DFT results

Heusler SnMnNi<sub>2</sub>(110) surface, film thickness 6.3 Å
functional: DFT-PBEsol
surface energy per unit area: 1.52 J/m^2

Cr<sub>2</sub>CdSe<sub>4</sub> spinel
functional: DFT-PBEsol
bulk modulus K: 76 GPa
lab value: bulk modulus = 81 GPa (powder, 300 K, synchrotron XRD in helium)

Au<sub>2</sub>MnBa(110) surface in P4/mmm, No. 123, film thickness 9.7 Å
functional: DFT-PBE
remark: doubtful: it includes the strain energy of another functional's geometry
surface energy per unit area: 0.27 J/m^2

SnGeSb<sub>4</sub>Te<sub>8</sub>, 2D slab
functional: DFT (LDA)
remark: doubtful
conduction band minimum below the vacuum level: 4.48 eV

1T-TiSe<sub>2</sub> in P-3m1, No. 164
functional: PBE+D3(BJ)
cell parameter a: 3.481 Å
lattice constant c: 5.846 Å
ρ<sub>calc</sub>: 5.570 g/cm³
mean nearest-neighbour distance: 2.541 Å
average interlayer spacing: 5.846 Å
lab value: a = 3.535 Å (CdI2 type), density = 5.26 g/cm³ (hexagonal)

ordered In<sub>0.5</sub>Ga<sub>0.5</sub>N in P3m1, No. 156, neutral Ga self-interstitial, pure-element reservoirs, 36-atom supercell
functional: DFT (LDA)
remark: doubtful: it includes the strain energy of another functional's geometry
defect formation energy: 4.97 eV

TaTiGe<sub>2</sub>Si<sub>2</sub> in C2, No. 5
functional: WC
density of states within about 0.4 eV of the Fermi energy: 0.329 states/eV per atom

tetragonal WO<sub>3</sub>(100) surface in P4/ncc, No. 130, film thickness 13.1 Å
functional: vdW-DF-cx
computed band-gap energy: 1.04 eV
lab value: bulk WO3 (P21/c): band gap = 2.7 eV

Al<sub>4</sub>LiNa<sub>3</sub>O<sub>8</sub> in C2, No. 5, neutral Al vacancy (site 1 of 3), calculated in a cell of 32 atoms
functional: PBE+D4
computed largest spacing between adjacent energy levels near the Fermi level: 3.678 eV
computed energy of the lowest unoccupied state relative to the highest occupied state: 0.043 eV

LiPS<sub>3</sub>(110) surface in C2/m, No. 12, film thickness 16.9 Å
functional: PBE0@PBE
computed band-gap energy: 3.84 eV

PtZrSi in Pnma, No. 62
functional: B3LYP
computed energy of the lowest unoccupied state relative to the highest occupied state: 0.000 eV

In3Ga3As4PSb in Pm
functional: DFT (LDA)
remark: doubtful: it includes the strain energy of another functional's geometry
mixing energy relative to In<sub>3</sub>Ga<sub>3</sub>As<sub>5</sub>Sb and In<sub>3</sub>Ga<sub>3</sub>P<sub>5</sub>Sb in the Pm structure: 2.471 meV atom⁻¹

AlWZrC in P-6m2, No. 187, Nb at the Zr position, 1 in every 8 substituted
functional: DFT-r2SCAN
substitution energy E<sub>sub</sub>: 0.20 eV

TaSe2 in P63/mmc
functional: PBE+D3(BJ)
electronic density of states at the Fermi level N(E<sub>F</sub>): 0.919 states/eV per atom

LiAsSe2 in C2/m
functional: PET-OMAD-S (machine-learned potential)
ΔH<sub>f</sub>: -0.55 eV/atom

Hf<sub>3</sub>Se<sub>5</sub>S in P31m, No. 157
functional: PBE+D3(BJ)
ρ<sub>calc</sub>: 7.427 g/cm³
mean nearest-neighbour distance: 2.610 Å
cell parameter a: 6.405 Å
lattice constant c: 6.056 Å
average bond length from Se to its 3 closest atoms: 2.670 Å
average bond length from S to its 3 closest atoms: 2.539 Å

ordered Sc<sub>0.8</sub>Al<sub>0.2</sub>N(100) surface in C2/m, No. 12, film thickness 13.6 Å
functional: PET-OMAD-S (machine-learned potential)
surface energy per unit area: 3.42 J/m^2

Zn<sub>4</sub>Cd<sub>8</sub>SeS<sub>7</sub>Te<sub>4</sub> in P1, No. 1
functional: DFT-PBEsol
volume per atom: 25.9 Å3/atom

SnGe<sub>3</sub>Si<sub>2</sub>N<sub>8</sub> in Imm2, No. 44, neutral Sn on the Si site, pure-element reservoirs, 28-atom supercell
functional: DFT-r2SCAN
remark: doubtful
defect formation energy: 3.82 eV

Nb<sub>6</sub>BC<sub>3</sub> in C2, No. 5
functional: DFT-r2SCAN
cell parameter a: 8.818 Å
cell parameter along the b axis: 8.596 Å
lattice constant c: 3.226 Å

B2 CaCd in Pm-3m, (110) surface, 8.0 Å film
functional: RPBE
remark: doubtful
density of states within about 0.2 eV of the Fermi energy: 0.759 states/eV per atom

rock-salt SnSe
functional: PET-OMAD-S (machine-learned potential)
bulk modulus K: 57 GPa
lab value: SnSe (alpha-SnSe, GeS type, orthorhombic Pnma): bulk modulus = 31.1 GPa (synchrotron powder XRD in DAC)

Ga<sub>4</sub>N<sub>2</sub>PAs in P3m1, No. 156
functional: DFT-PBEsol
density of states within about 0.4 eV of the Fermi energy: 0.081 states/eV per atom

Ga<sub>2</sub>InAu<sub>2</sub>(0001) surface in P6<sub>3</sub>/mmc, No. 194, film thickness 12.8 Å
functional: DFT (LDA)
computed band-gap energy: 0.00 eV

AlTi<sub>3</sub>O<sub>6</sub> in R3, No. 146
functional: RPBE
density of states within about 0.4 eV of the Fermi energy: 0.568 states/eV per atom

Al<sub>5</sub>Mo in C2/c, No. 15, Sn at the Al position (next to 10 Al and 2 Mo), 1 in every 30 substituted
functional: DFT-r2SCAN
cell parameter a: 8.545 Å
cell parameter along the b axis: 4.920 Å
lattice constant c: 9.230 Å
⟨d⟩ from the doped site to its 12 NNs: 2.850 Å
volume change per atom: 1.491 %

Al<sub>12</sub>NbTa<sub>2</sub>Ti in Pmmm, No. 47, neutral Nb on the Al site (site 1 of 6), calculated in a cell of 32 atoms
functional: AM05
remark: doubtful: the average over energy may be far from the value at the Fermi level itself, and can even change the other way
density of states within about 0.4 eV of the Fermi energy: 0.306 states/eV per atom

Mg<sub>5</sub>CaTe<sub>6</sub> in Cm, No. 8
functional: PET-OMat-S+D3(BJ) (machine-learned potential)
Hill-averaged shear modulus G<sub>H</sub>: 6.41 GPa
VRH-averaged elastic modulus E: 18.14 GPa
Voigt-Reuss-Hill Poisson ratio ν<sub>VRH</sub>: 0.414

BiFe<sub>2</sub>V<sub>2</sub>As in P-4m2, No. 115
functional: optB88-vdW
highest zone-center phonon frequency of the computed cell: 335.7 cm^-1

WTiN in P3m1, No. 156
functional: SevenNet-0 (machine-learned potential)
remark: without LO-TO splitting
highest-frequency Γ mode without LO–TO splitting: 619 cm^-1

In<sub>3</sub>PAsSb(010) surface in Imm2, No. 44, film thickness 4.4 Å
functional: PBEsol+D3(BJ)
conduction band minimum below the vacuum level: 3.68 eV

rock-salt CaO(001) surface in Fm-3m, No. 225, film thickness 19.4 Å
functional: WC
remark: doubtful: it includes the strain energy of another functional's geometry
surface energy per unit area: 0.75 J/m^2
lab value: CaO (Fm-3m): mean surface energy = 1.37 J/m² (powder, 296 K, surface enthalpy from heat of solution, heat of dissolution)